ordered In0.25Ga0.75P0.5Sb0.5 in C2 was studied in revPBE0, where its average volume per atom equals 26 Å3/atom.
Within r2SCAN+SOC, BiY2SbS6 in Pm is found to have a heat of formation of -1.3 eV/atom.
As measured, unstrained InSc3N (Pm-3m) has a volume of 17.60 Å³/atom (diffraction). Within HISS, antiperovskite InSc3N (uniaxial strain ε = -3.6% along [110]) is found to have an average volume per atom of 17 Å3/atom.
Within HSE06, AlMgBa in I4/mmm (uniaxial strain ε = -2% along [110]) (remark: without LO-TO splitting) is found to have an ω_max(Γ) of 290 cm-1.
Hg2Zn3S4Se in R3m was studied in HSE06, where its calculated band gap equals 0.7 eV.
Within MACE-MPA-0 (machine-learned potential), Cd2Sc2O5 in R3m is found to have a lowest ω_opt(Γ) (< 0 if imaginary) of 38.82 cm-1.
Sr2Ga2Si2PN5 in P1 was studied in r²SCAN, where its low-frequency dielectric constant equals 14.
Within r²SCAN, CdAg2GeS2Se2 in Fmm2 is found to have an average volume per atom of 25 Å3/atom.
YHfAg in P21/m was studied in HSE06, where its density of states N(E) averaged over approximately EF ± 0.4 eV equals 0.610 states/eV per atom.
Within HSE06, SnCd2Se4 in I-42m is found to have a calculated band gap of 2.0 eV.
HfTi3Mo2Pt2 in I4mm was studied in GGA-PBEsol, where its average volume per atom equals 16 Å3/atom.
Within HSE06, Pb2La4Ca2ON in I4/mmm is found to have a lowest ω_opt(Γ) (< 0 if imaginary) of 52.04 cm-1.
ZnBeGe2As4 in I-4 was studied in r²SCAN, where its hole eff. mass (directional harmonic avg.) equals 0.164 mₑ, its ω_max(Γ) of the simulation cell equals 507.6 cm-1 and its energy relative to the composition-weighted average of ZnGeAs2 and BeGeAs2 in their I-42d forms equals 9.273 meV atom⁻¹.
InLaO3 in P63/mmc (uniaxial strain ε = -2% along [11-20]) was studied in HSE06, where its calculated direct band gap equals 3.988 eV, its strain energy Es equals 2.816 meV atom⁻¹ and its uniaxial tensile stress (negative in compression) equals -2.894 GPa.
Pb2MgS2Se in Immm was studied in mBEEF, where its average volume per atom equals 25 Å3/atom.
SnSH2 in Cm was studied in HSE06, where its calculated direct band gap equals 3.174 eV.
Ni3Hf in Pm-3m (keeping the HfIr3 lattice) was studied in optB88-vdW (remark: without LO-TO splitting), where its ω_max(Γ) equals 122 cm-1.
Within GGA-PBEsol, ZnAgNi2 in Fm-3m (at 16 GPa) (remark: doubtful) is found to have an average Fermi velocity of 5.858 10⁵ m/s.
Within r²SCAN, Zn2Au2La in I4/mmm is found to have a density of states N(E) averaged over approximately EF ± 0.2 eV of 0.570 states/eV per atom.
Bi3ScAs4O16 in P2 was studied in HISS, where its average volume per atom equals 12 Å3/atom.
Mn2N in P63/mmc was studied in PET-OMat-S (machine-learned potential) (remark: without LO-TO splitting), where its ω_max(Γ) equals 566 cm-1.
Within LDA, ordered Ge0.25Sn0.5Si0.25O2 in Cmm2 is found to have a CBM effective mass of 0.24 mₑ.
Ca2PAt in R-3m was studied in GGA-PBEsol, where its ω_max(Γ) of the simulation cell equals 269.9 cm-1.
ordered CdS0.5Te0.5 in Pmn21 was studied in HSE06, where its lowest ω_opt(Γ) (< 0 if imaginary) equals 35.62 cm-1.
SnMn3Nb2 in R-3m (keeping the Nb2Mn3Ge lattice) was studied in LDA, where its density of states N(E) averaged over approximately EF ± 0.2 eV equals 1.116 states/eV per atom, its spin polarization around the Fermi energy equals 49.92 % and its largest local magnetic moment (spin contribution) equals 0.974 Bohr magnetons.
BaMgPH in P63mc (-3% biaxial strain in the (0001) plane, other dimensions held) was studied in PET-OMAD-S+D3(BJ) (machine-learned potential), where its strain energy Es equals 16.46 meV atom⁻¹ and its average in-plane stress (tensile positive) equals -4.458 GPa.
Within BLYP, AlNi2 in I4/mmm is found to have an average volume per atom of 12 Å3/atom.
In the lab, LaZnPO (P4/nmm) shows a band gap of 1.5 eV (approximate). LaZnPO in R-3m was studied in r²SCAN, where its calculated direct band gap equals 1.445 eV.
zinc-blende BeSe in F-43m was studied in CAM-B3LYP, where its average volume per atom equals 17 Å3/atom.
TlYSe2 in P63/mmc was studied in r²SCAN, where its CBM effective mass equals 0.41 mₑ.
BiAu3S4 in I-42m was studied in r2SCAN+SOC, where its average volume per atom equals 24 Å3/atom.
Within WC, InPdRuMg in F-43m is found to have an average volume per atom of 16 Å3/atom.